formula	space group	system	theory	result	experiment
InNi2CoSb	P-6m2, no. 187	-0.75% uniaxial strain along [1-100]	r²SCAN	lattice constant a 4.121 Å; lattice parameter c 5.157 Å; density 8.986 g cm⁻³; mean NN distance 2.468 Å; shortest In–neighbor distance in the first coordination shell 2.579 Å; longest center-to-vertex distance in the In coordination polyhedron 2.734 Å	-
bismuth iridate	Fd-3m, no. 227	-	r²SCAN	lattice constant a 10.36 Å; density 10.92 g cm⁻³; mean NN distance 2.079 Å; shortest Ir–neighbor distance in the first coordination shell 2.018 Å; longest center-to-vertex distance in the Ir coordination polyhedron 2.018 Å	a = 10.311 Å (cubic pyrochlore, single crystal, 90 K, single-crystal X-ray diffraction)
Eu2Ni5Zn5	Pmmm	-	PBE+U	lattice constant a 3.964 Å; unit-cell edge length b 5.366 Å; lattice parameter c 9.093 Å	-
Sc4RhAu2Ga	R-3m	-	r²SCAN	lattice constant a 4.732 Å; lattice parameter c 23.07 Å; density 8.312 g cm⁻³; mean NN distance 2.828 Å; shortest Au–neighbor distance in the first coordination shell 2.826 Å; longest center-to-vertex distance in the Au coordination polyhedron 3.414 Å	-